Within LDA, Al2PAs (space group No. 160) (uniaxially strained by -1.5% along [0001]) is found to have a conduction-band effective mass of 0.32 m0.
Within HSEsol, Mg2ZrTiS6 (space group No. 146) (uniaxially strained by -1% along [11-20]) is found to have a calculated direct band gap of 2.271 eV.
AgCuS (space group No. 62) was studied in PBE (remark: doubtful), where its conduction-band effective mass equals 1.00 m0.
Within PBE, Mg2Cd2Zn3O7 (space group No. 160) (ε_biax = +2.4% in the (0001) plane) is found to have a calculated VBM–CBM gap of 0.23 eV.
Within PBE+D3(BJ), AgAlOSe (space group No. 160) is found to have a ΔH_f of -1.04 eV atom⁻¹.
A freestanding sheet of GeS (uniaxial strain of +1.6% in the sheet plane, transverse to the shortest primitive vector, no Poisson relaxation) was studied in PBE, where its calculated VBM–CBM gap equals 1.39 eV.
Within r²SCAN, SiSn (space group No. 186) is found to have an average volume per atom of 27.2 Å^3/atom.
CoCuAl2 (space group No. 10) was studied in MACE-MPA-0 (machine-learned potential), where its Voigt–Reuss–Hill shear modulus equals 57.95 GPa, its polycrystalline Young's modulus (Hill) equals 151.3 GPa, its Poisson's ratio (Voigt–Reuss–Hill average) equals 0.306, its v_L (polycrystal) equals 6.029 km/s, its polycrystalline transverse sound velocity equals 3.189 km/s and its Debye temperature (elastic) equals 453.1 K.
1T-NbSe2 (space group No. 164) (ε_biax = -0.5% in the (0001) plane) was studied in GFN1-xTB (tight binding) (remark: without LO-TO splitting), where its highest Γ-point phonon frequency equals 278 cm^-1.
HfMoPb2S4 (space group No. 187) (uniaxially strained by +3% along [1-100]) was studied in rev-vdW-DF2, where its cell parameter a equals 3.453 Å, its c equals 18.01 Å, its calculated density equals 7.428 g/cm3, its avg. NN distance r_NN equals 2.569 Å, its min. Hf–1NN distance equals 2.534 Å and its longest Hf–neighbour distance in the first coordination sphere equals 2.550 Å.
Within SevenNet-l3i5 (machine-learned potential), Sn2GeSiO8 (space group No. 143) is found to have an average volume per atom of 20.7 Å^3/atom.
Within PET-OMat-S (machine-learned potential), GaAlTe3 (space group No. 74) is found to have a lowest ω_opt(Γ) (< 0 if imaginary) of -144.5 cm^-1.
Within PBEsol, AuCuSn2 (space group No. 164) is found to have a cell parameter a of 4.230 Å, a c of 15.78 Å, a calculated density of 10.14 g/cm3, an avg. NN distance r_NN of 2.658 Å, a min. Au–1NN distance of 2.610 Å and a longest Au–neighbour distance in the first coordination sphere of 2.843 Å.
Within PBEsol, corundum-type Mg4Ta2O9 (space group No. 165) (ε_biax = +2.4% in the (11-20) plane) is found to have an average volume per atom of 11.1 Å^3/atom. Measurements on unstrained Mg4Ta2O9 (P-3c1) find a volume of 10.82 Å³/atom (diffraction).
Within PET-MAD-S 1.6 (machine-learned potential), CuInSe2 (space group P-4m2) (remark: without LO-TO splitting) is found to have a highest Γ-point phonon frequency of 205 cm^-1. In experiments on CuInSe2 (I-42d), the highest zone-centre phonon is 212 cm⁻¹ (unpolarised far-infrared reflectivity).
W4Se7Te (space group Cm) (+2.4% biaxial strain in the (100) plane, other dimensions held) was studied in HSE06@PBE, where its calculated direct band gap equals 1.551 eV.